First-principles data

formula	space group	case	theory	remark	result	measured
polar orthorhombic HfO2	Pca21, No. 29	Si_Hf–Al_Hf pair, charge -3, C1 symmetry, local vibrational mode: the highest of 2, mainly a stretch of O-Si	RPBE at r2SCAN's lattice	its lab check passed, but had no case like this	wave number within the harmonic approximation 814 cm-1	-
Ni2Si	Pnma, No. 62	-	r²SCAN	-	a-axis lattice constant 4.942 Å; unit-cell parameter b 3.697 Å; c 7.008 Å	a = 4.992 Å (orthorhombic Pnma, Pnma setting, diffraction, on the paper's own axes)
gaseous SbClBr⁻	-	triplet, anion of: bromochloroantimony	ωB97M-V//ωB97X-D3(BJ)	a ground state's spin is unsure	singlet–triplet electronic energy gap (E_S − E_T) -0.05 eV	-
gas-phase reaction Cu(OEt) → CuH + MeCHO	-	-	transition-state theory on ωB97M-V//PBE0-D3(BJ)	not checked against measurements	log10 of the high-pressure-limit rate constant in s⁻¹ at 200 °C 1.9; log10 of the high-pressure-limit rate constant in s⁻¹ at 300 °C 3.9; log10 of the high-pressure-limit rate constant in s⁻¹ at 400 °C 5.3	-